Calculated properties

Formula & Space group & Case & expt. & Theory & Remark & Result \\
\hline
KMg4Sb3 & R-3m & +3% biaxial strain in the (0001) plane, other dimensions held & - & DFT-HSE06 & - & calculated energy band gap 1.1 eV \\
Ga$_4$InP$_3$As$_2$ & I-4m2 & - & - & DFT-PBEsol & - & directionally averaged hole effective mass (harmonic mean) 0.142 mₑ; arithmetic mean of the Voigt and Reuss shear moduli 43.03 GPa; polycrystalline Young's modulus (Hill) 108.3 GPa; elastic stiffness constant C$_{11}$ 140.6 GPa; elastic stiffness constant C$_{12}$ 27.87 GPa \\
Al$_3$PAs$_2$ & Imm2 & - & - & DFT-r2SCAN & - & directionally averaged hole effective mass (harmonic mean) 0.299 mₑ \\
HfS$_3$ & P2$_1$/m & uniaxial strain ε = -3% along [010] & - & rev-vdW-DF2 & - & E$_{strained}$ − E$_{unstrained}$ 9.220 meV per atom; tension-positive uniaxial stress -4.855 GPa \\
La$_2$Mg$_2$Sb$_2$N & I4/mmm & - & - & DFT-r2SCAN & - & calculated energy band gap 0.0 eV \\
Al$_2$Ti & P6$_2$22 & at the lattice parameters of TiSi$_2$ & - & DFT-r2SCAN & - & lowest zone-center optical phonon frequency (negative if imaginary) -161.5 1/cm \\
In$_2$PdPtTi$_2$ & P-6m2 & - & - & DFT-r2SCAN & - & volume 17 A^3/atom \\
AlLaZnIn2 & I-4m2 & - & - & PET-MAD-S 1.6 (machine-learned potential) & - & volume 23 A^3/atom \\
MnPb$_2$TeO$_6$ & Fm-3m & - & - & DFT-PBEsol & not the ground state & volume 13 A^3/atom \\
SrCsCO$_3$F & P-6m2 & - & - & DFT-PBEsol & - & static k value 7 \\
LiZnP & F-43m & - & volume 16.08 Å³/atom (diffraction) & PET-MAD-S 1.6 (machine-learned potential) & - & volume 16 A^3/atom \\
YCsTe$_2$ & P-3m1 & - & - & DFT-r2SCAN & without LO-TO splitting & highest phonon wavenumber at q = 0 (without LO–TO splitting) 180 1/cm \\